DFT results

Within GGA-PBE, Bi1 O6 Pb2 Ta1 (Pmm2) (remark: doubtful: it includes the strain energy of another functional's geometry) is found to have an E_form of -1.71 eV/atom.

Within PBE+U, Ga1 Gd3 O6 (Cmc21) is found to have an E_form of -3.50 eV/atom.

Ir1 Pt1 (R-3m) was studied in PET-OMat-S (machine-learned potential), where its E_form equals 0.08 eV/atom.

Within revPBE, Pt1 Ru1 Si2 Zr1 (I-4m2) is found to have an E_form of -0.85 eV/atom.

A two-dimensional (2D) nanosheet of Nb1 S2 Se2 W1 was studied in PET-OMat-S (machine-learned potential), where its E_form equals -0.83 eV/atom.

Within GGA-PBEsol, As2 Ga4 N1 P1 (Ama2) is found to have an E_form of -0.30 eV/atom.

Within r²SCAN, MnRhAs (P-62m) (remark: doubtful: two programs disagree under PBEsol) is found to have an E_form of -0.53 eV/atom.

Within GGA-PBE, a two-dimensional (2D) nanosheet of Mo1 O6 Te1 (remark: doubtful: it includes the strain energy of another functional's geometry) is found to have an E_form of -1.18 eV/atom.

B2 Fe5 Ge1 (I4/mcm) was studied in GGA-PBE, where its E_form equals -0.24 eV/atom.

C2 Ti1 V1 (Pmmm) was studied in PET-MAD-S 1.6 (machine-learned potential), where its E_form equals -0.03 eV/atom.

Ge2 Si6 V1 W3 (Cm) was studied in r²SCAN (remark: doubtful: it includes the strain energy of another functional's geometry), where its E_form equals -0.22 eV/atom.

Within PET-OMAD-S (machine-learned potential), SnSi7 (P-43m) is found to have an E_form of 0.07 eV/atom.

Within r²SCAN, F6 V1 Zr1 (Fm-3m) is found to have an E_form of -3.69 eV/atom.

Within LAK, Pb2ZrTiO6 (R3m) (remark: doubtful: it includes the strain energy of another functional's geometry) is found to have an E_form of -2.74 eV/atom.

Ba4 Cd1 Hg1 Sn2 (R-3m) was studied in r²SCAN, where its E_form equals -0.69 eV/atom.

InAl2Sb3 (P3m1) was studied in rVV10, where its E_form equals 0.24 eV/atom.

Within PBE+U, Eu7 Ge10 Hg4 Li4 (Cmmm) is found to have an E_form of -0.49 eV/atom.

TiTaVSi6 (P2) was studied in DFT-LDA, where its E_form equals -0.61 eV/atom.

tetragonal GeO2 was studied in AM05 (remark: doubtful: it includes the strain energy of another functional's geometry), where its E_form equals -1.64 eV/atom. Measurements on GeO2 (P42/mnm) find a formation enthalpy of -580.1 kJ/mol (298.15 K).

Within GGA-PBE, Co2 Fe2 Ti1 Y1 (Imm2) (remark: doubtful) is found to have an E_form of -0.17 eV/atom.

Ba1 O6 Sr1 Ti2 (P4/mmm) was studied in SevenNet-0 (machine-learned potential), where its E_form equals -3.15 eV/atom.

Within GGA-PBEsol, Cs1 F6 K1 Ni1 (F-43m) is found to have an E_form of -2.23 eV/atom.

Ru2 Ta1 Ti1 (Fm-3m) was studied in MACE-MPA-0 (machine-learned potential), where its E_form equals -0.56 eV/atom.

Tl3RuF6 (Fm-3m) was studied in GGA-PBE, where its E_form equals -1.68 eV/atom.

Hf1 N1 Zr1 (Pm) was studied in optB88-vdW (remark: doubtful: it includes the strain energy of another functional's geometry), where its E_form equals -1.43 eV/atom.

As1 B2 N1 (R3m) was studied in PET-OMAD-S (machine-learned potential), where its E_form equals 0.04 eV/atom.

Ga1 Mn1 (P213) was studied in GGA-PBEsol, where its E_form equals -0.04 eV/atom.

Within r²SCAN, C1 Ge1 Si2 (R3m) is found to have an E_form of 0.34 eV/atom.

O7 Sb1 Sm2 V1 (Imma) was studied in PBE+U, where its E_form equals -3.05 eV/atom.

Within GGA-PBEsol, Co2 Ni1 Pt1 (C2/m) is found to have an E_form of -0.02 eV/atom.

Within GGA-PBEsol, S3 W1 (P21/c) is found to have an E_form of -0.35 eV/atom.

Within GGA-PBE, In1 Ni1 Pd1 Sn1 (P3m1) is found to have an E_form of -0.02 eV/atom.